[PBEsol] SnNbZr (I4/mmm): net spin moment = 0.0 μB per atom
[r²SCAN+rVV10] Zn4MgSe5 (I-4): net spin moment = 0.0 μB per atom
[r²SCAN] RhTcHf2 (P4/mmm): net spin moment = 0.0 μB per atom
[r²SCAN+rVV10] NbIr (P4/mmm): net spin moment = 0.0 μB per atom
[r²SCAN] HgCo2Y6 (Immm): net spin moment = 0.0 μB per atom
[r²SCAN+D4] Ga2Se5 (C2/m): net spin moment = 0.0 μB per atom
[r²SCAN] Mn2GdGe2 (I4/mmm) (remark: the magnetic order is undecided): net spin moment = 0.0 μB per atom [expt.: saturation moment per atom = 0.62 μB (tetragonal ThCr2Si2-type, 5 K, vibrating sample magnetometry)]
[r²SCAN] Fe9Nb2Zr (R-3m): net spin moment = 1.5 μB per atom
[HSEsol] Zn7Mg8GeSi16As32 (I-4): net spin moment = 0.0 μB per atom
[r²SCAN] PtRh (R-3m): net spin moment = 0.0 μB per atom
[r²SCAN] PaScBa2O6 (Fm-3m): net spin moment = 0.0 μB per atom
[r²SCAN+rVV10] MgGeTeO6 (P42nm): net spin moment = 0.0 μB per atom
[r²SCAN] Re2Th2Si2C (C2/m): net spin moment = 0.0 μB per atom
[r²SCAN+rVV10] In3ScS6 (I41/amd): net spin moment = 0.0 μB per atom
[r²SCAN+D4] tetradymite (Bi14Te13S8): net spin moment = 0.0 μB per atom
[r²SCAN] ZnMn3La2Ge4 (P42/mcm): net spin moment = 0.0 μB per atom